First-principles data

Formula	Space group	System	Functional	Remark	Result	experiment
ordered Hf0.5Zr0.5N	#187	(10-10) biaxial strain, ε = +2.25%	DFT-PBEsol	-	lattice constant c 5.534 Å; density 10.35 g/cm³; mean distance to the nearest neighbour 2.250 Å; shortest distance from Hf to its first shell of neighbours 2.242 Å; longest distance from Hf to its first shell of neighbours 2.290 Å; strain normal to the (10-10) plane -1.214 %	-
Nb2RuCo	#123	-	DFT-PBEsol	not the ground state; doubtful	lattice constant c 6.516 Å	-
NaBiO3	#161	initial symmetry: Cc (No. 9)	DFT-r2SCAN	doubtful	lattice constant c 14.17 Å	-
ordered Cd0.8Hg0.2Se	#119	(100) biaxial strain, ε = +2%	DFT-r2SCAN	-	lattice constant c 31.25 Å; density 5.851 g/cm³; mean distance to the nearest neighbour 2.675 Å; shortest distance from Cd to its first shell of neighbours 2.669 Å; longest distance from Cd to its first shell of neighbours 2.685 Å; strain normal to the (100) plane -1.940 %	-
CaAgAs	P63/mmc	+1% uniaxial strain along [11-20]	DFT-r2SCAN	-	lattice constant c 7.783 Å; density 5.489 g/cm³; mean distance to the nearest neighbour 2.788 Å; shortest distance from As to its first shell of neighbours 2.579 Å; longest distance from As to its first shell of neighbours 2.584 Å; mean transverse strain -0.296 %	-
MnFePt6	#123	(100) biaxial strain, ε = -0.8%	DFT-PBEsol	-	lattice constant c 7.674 Å; density 18.55 g/cm³; mean distance to the nearest neighbour 2.705 Å; shortest distance from Pt to its first shell of neighbours 2.696 Å; longest distance from Pt to its first shell of neighbours 2.751 Å; strain normal to the (100) plane 0.906 %	-
MoSb2	Pnnm	+0.8% biaxial strain in the (001) plane	DFT-PBEsol	doubtful	lattice constant c 3.126 Å; longest distance from Sb to its first shell of neighbours 3.126 Å; strain normal to the (001) plane -1.327 %	-
In3Ga2As5	I-4m2	-1.5% biaxial strain in the (100) plane	DFT-PBE	-	lattice constant c 29.68 Å; density 5.344 g/cm³; mean distance to the nearest neighbour 2.570 Å; shortest distance from Ga to its first shell of neighbours 2.501 Å; longest distance from Ga to its first shell of neighbours 2.530 Å; strain normal to the (100) plane 0.991 %	-
shandite-type Ni3Sn2S2	#166	(10-10) biaxial strain, ε = -0.5%	DFT-PBEsol	-	lattice constant c 12.97 Å; density 7.208 g/cm³; mean distance to the nearest neighbour 2.310 Å; shortest distance from Sn to its first shell of neighbours 2.667 Å; longest distance from Sn to its first shell of neighbours 2.834 Å; strain normal to the (10-10) plane 0.503 %	unstrained Ni3Sn2S2 (R-3m): a = 5.459, c = 13.169 Å (diffraction); unstrained Ni3Sn2S2 (rhombohedral, R-3m): density = 6.97 g/cm³ (calculated from X-ray cell)
ordered Zr0.5Ti0.5O2	#11	at a pressure of 5 GPa	DFT-PBEsol	doubtful	lattice constant c 6.563 Å; longest distance from Zr to its first shell of neighbours 2.484 Å	-
ordered Hf0.8Zr0.2N	#166	-0.5% [11-20] uniaxial strain	DFT-PBEsol	-	lattice constant c 39.19 Å; density 12.75 g/cm³; mean distance to the nearest neighbour 2.239 Å; shortest distance from Hf to its first shell of neighbours 2.218 Å; longest distance from Hf to its first shell of neighbours 2.254 Å; mean transverse strain 0.154 %	-
tetragonal YC2	I4/mmm	+1% biaxial strain in the (100) plane	DFT-PBE	-	lattice constant c 6.253 Å; density 4.417 g/cm³; mean distance to the nearest neighbour 1.694 Å; shortest distance from C to its first shell of neighbours 1.304 Å; longest distance from C to its first shell of neighbours 1.304 Å; strain normal to the (100) plane -0.580 %	unstrained YC2 (I4/mmm): a = 3.677, c = 6.188 Å (diffraction); unstrained YC2 (tetragonal, I4/mmm): density = 4.53 g/cm³ (theoretical)
ZnO	#194	-	PBE+D3(BJ)	doubtful	lattice constant c 6.041 Å	-
α-Zn3P2	#137	(100) biaxial strain, ε = -2%	DFT-PBEsol	-	lattice constant c 11.00 Å; density 4.914 g/cm³; mean distance to the nearest neighbour 2.325 Å; shortest distance from Zn to its first shell of neighbours 2.290 Å; longest distance from Zn to its first shell of neighbours 2.539 Å; strain normal to the (100) plane 1.485 %	unstrained Zn3P2 (tetragonal, P42/nmc): a = 8.113, c = 11.473 Å, density = 4.55 g/cm³ (286 K)
LuOs3B2	#191	(10-10) biaxial strain, ε = -0.8%	DFT-r2SCAN	-	lattice constant c 2.987 Å; density 16.35 g/cm³; mean distance to the nearest neighbour 2.312 Å; shortest distance from B to its first shell of neighbours 2.178 Å; longest distance from B to its first shell of neighbours 2.178 Å; strain normal to the (10-10) plane 0.765 %	unstrained LuOs3B2 (P6/mmm): a = 5.461, c = 3.07 Å (polycrystal, powder XRD)
ScNbC2	#166	(11-20) biaxial strain, ε = -1%	DFT-PBEsol	-	lattice constant c 15.62 Å; density 5.938 g/cm³; mean distance to the nearest neighbour 2.215 Å; shortest distance from Sc to its first shell of neighbours 2.273 Å; longest distance from Sc to its first shell of neighbours 2.291 Å; strain normal to the (11-20) plane 0.551 %	-
ordered Ga0.75Al0.25As	#121	+2% [100] uniaxial strain	DFT-PBEsol	-	lattice constant c 11.31 Å; density 4.798 g/cm³; mean distance to the nearest neighbour 2.467 Å; shortest distance from As to its first shell of neighbours 2.465 Å; longest distance from As to its first shell of neighbours 2.472 Å; mean transverse strain -0.625 %	-
MoN	#194	+1.6% [11-20] uniaxial strain	DFT-PBEsol	-	lattice constant c 11.27 Å; density 9.213 g/cm³; mean distance to the nearest neighbour 2.144 Å; shortest distance from Mo to its first shell of neighbours 2.128 Å; longest distance from Mo to its first shell of neighbours 2.198 Å; mean transverse strain -0.373 %	unstrained MoN (phase not stated): density = 9180 kg/m³
Ti2Mo2CN	I-4m2	-1.2% biaxial strain in the (100) plane	DFT-PBE	-	lattice constant c 8.425 Å; density 6.914 g/cm³; mean distance to the nearest neighbour 2.022 Å; shortest distance from N to its first shell of neighbours 2.042 Å; longest distance from N to its first shell of neighbours 2.138 Å; strain normal to the (100) plane 0.800 %	-
SiO2	P6222	+2% biaxial strain in the (10-10) plane	DFT-r2SCAN	-	lattice constant c 5.655 Å; density 2.388 g/cm³; mean distance to the nearest neighbour 1.616 Å; shortest distance from O to its first shell of neighbours 1.614 Å; longest distance from O to its first shell of neighbours 1.622 Å; strain normal to the (10-10) plane -2.075 %	unstrained SiO2 (β-quartz, P6222): a = 5.01, c = 5.47 Å (high-temperature phase), density = 2.53 g/cm³ (high-temperature form)
NaLiTaNbO6	R3	+1% uniaxial strain along [1-100]	DFT-PBE	-	lattice constant c 13.91 Å; density 5.650 g/cm³; mean distance to the nearest neighbour 1.981 Å; shortest distance from O to its first shell of neighbours 1.893 Å; longest distance from O to its first shell of neighbours 2.344 Å; mean transverse strain -0.213 %	-
Fe6Co6PtNi	#99	-1.5% [100] uniaxial strain	DFT-PBE	-	lattice constant c 20.44 Å; density 9.508 g/cm³; mean distance to the nearest neighbour 2.453 Å; shortest distance from Fe to its first shell of neighbours 2.406 Å; longest distance from Fe to its first shell of neighbours 2.482 Å; mean transverse strain 0.592 %	-
CuPt-ordered InAs0.5Sb0.5	-	(10-10) biaxial strain, ε = +0.5%	DFT-PBEsol	-	lattice constant c 21.99 Å; density 5.600 g/cm³; mean distance to the nearest neighbour 2.691 Å; shortest distance from In to its first shell of neighbours 2.644 Å; longest distance from In to its first shell of neighbours 2.832 Å; strain normal to the (10-10) plane -0.399 %	-
Fe4Co3Pt	#123	(100) biaxial strain, ε = +1%	DFT-PBE	-	lattice constant c 2.909 Å; density 10.09 g/cm³; mean distance to the nearest neighbour 2.472 Å; shortest distance from Pt to its first shell of neighbours 2.605 Å; longest distance from Pt to its first shell of neighbours 2.939 Å; strain normal to the (100) plane -1.488 %	-